First-principles data

We ran rVV10 on GeZr2S3Se3 (P3m1) (+1.5% biaxial strain in the (10-10) plane) and found that its calculated band gap is 0.00 eV. We ran DD-PBE0 on CaMg2S3 (P-3m1) and found that its calculated band gap is 4.11 eV. We ran PBEsol on Sr2LiO2Br (R-3m) and found that its calculated band gap is 2.98 eV. We ran HSE03+SOC on WRuAl2 (Ama2) and found that its calculated band gap is 0.00 eV. When Ca2MgF6 (I4/mmm) is calculated with OFR2, the calculated band gap is 6.60 eV. When elpasolite Cs2AgBiCl6 is calculated with evGW0@r²SCAN, the calculated band gap is 3.73 eV. In experiments on it, the band gap is 2.77 eV (double perovskite). We ran HSE06 on Cd2Mg2SeTe3 (P3m1) (+1.5% shear strain between [1-100] and [11-20]) and found that its calculated band gap is 1.99 eV. When In3Ga3SSe5 (Cm) (+1.5% biaxial strain in the (001) plane, other dimensions held) is calculated with r²SCAN, the calculated band gap is 1.10 eV. We ran HSE06 on GeSi2 (P-3m1) (-0.5% biaxial strain in the (0001) plane) and found that its calculated band gap is 1.07 eV. When CsRbTl2Hg2S4 (P2) is calculated with DSH+SOC, the calculated band gap is 2.79 eV. We ran PBEsol+D3 on hexagonal ZnS (+2% biaxial strain in the (10-10) plane) and found that its calculated band gap is 2.27 eV. Experimentally, unstrained ZnS (2H, P63mc) has a band gap of 3.91 eV (2 K, gap at Gamma). We ran DD-PBE0 on hexagonal BN and found that its calculated band gap is 6.36 eV. In the lab, it shows a band gap of 5.9 eV (hexagonal). We ran rVV10 on 1T-VTe2 (P-3m1) (-1.5% biaxial strain in the (0001) plane) and found that its calculated band gap is 0.00 eV. When Be4IrGa (F-43m) is calculated with MS0, the calculated band gap is 0.00 eV. We ran SOGGA11 on BaScZn4 (Pmmm) and found that its calculated band gap is 0.00 eV. We ran ωB97X on RbCdCl3 (P63/mmc) (+1.5% biaxial strain in the (10-10) plane) and found that its calculated band gap is 9.60 eV. We ran HSE06 on Cu2In3 (P-3m1) (on the lattice of Pd2In3) and found that its calculated band gap is 0.00 eV. We ran DD-RSH-CAM on ZnInAlSe4 (I-4) and found that its calculated band gap is 2.87 eV. We ran HSE06 on Ti6HfAl (P-6m2) (+1% biaxial strain in the (0001) plane) and found that its calculated band gap is 0.00 eV. We ran vdW-DF3-opt2 on Nb2CP2 (C2/m) and found that its calculated band gap is 0.00 eV. We ran LAK on V4MoAl (P4/mmm) (at 6 GPa) and found that its calculated band gap is 0.00 eV. When CaGa2SiN4 (I-42m) (at 12 GPa) is calculated with r²SCAN+D3(BJ), the calculated band gap is 2.75 eV. We ran HSE06 on PtNi3O6 (R3) and found that its calculated band gap is 1.82 eV. We ran optB88-vdW on VS2 (P63mc) and found that its calculated band gap is 0.00 eV. We ran MN15-L on Pb2Sn2SSe3 (Pmm2) and found that its calculated band gap is 0.00 eV. We ran HSEsol on CdHgS2 (Pmc21) and found that its calculated band gap is 1.22 eV. We ran HSE06+D3(BJ) on 1T-HfSe2 (+1% uniaxial strain along [0001]) and found that its calculated band gap is 1.16 eV. In experiments on unstrained HfSe2 (P-3m1), the band gap is 1.1 eV. When CdSiO3 (Ibam) (on the lattice of ZnSiO3) is calculated with HSE06, the calculated band gap is 4.12 eV. Experiment gives unstrained CdSiO3 (P21/c) a band gap of 5.1 eV (powder, 10 K, synchrotron UV-VUV luminescence excitation edge). When TiSi2C3 (P3m1) (-3% uniaxial strain along [0001], other dimensions held) is calculated with LDA, the calculated band gap is 1.21 eV. When Bi2PS (R-3m) (on the lattice of Bi2AsS) is calculated with optB88-vdW, the calculated band gap is 0.00 eV. We ran r²SCAN+D3(BJ) on Ti3S2Se4 (P3m1) and found that its calculated band gap is 0.00 eV. When SrAg2S2 (P-3m1) is calculated with WC, the calculated band gap is 0.66 eV.